Computed values

Crystal, Space group, Case, Functional, V/N [Å³/atom], experiment
Pt3MoSi2, P4/mmm, -, SevenNet-l3i5 (machine-learned potential), 14.7, -
MnRb2I6, Fm-3m, -, MS1, 42.6, -
lutetium sulfide, R-3m, +1% biaxial strain in the (0001) plane, rev-vdW-DF2, 25.2, -
In3Ni4Ti, I4/mmm, -, BEEF-vdW, 15.3, -
carbon diselenide, Pnma, at 2 GPa, r²SCAN+D3(BJ), 24.7, -
RuTiSi, Pnma, -, HSE06, 14.3, RuTiSi (Ima2): volume 14.16 Å³/atom (diffraction)
Pb3Mn3Se5Te, P3m1, -, SevenNet-l3i5 (machine-learned potential), 25.9, -
triniobium aluminide, P4/mmm, -, PBEsol, 17.0, -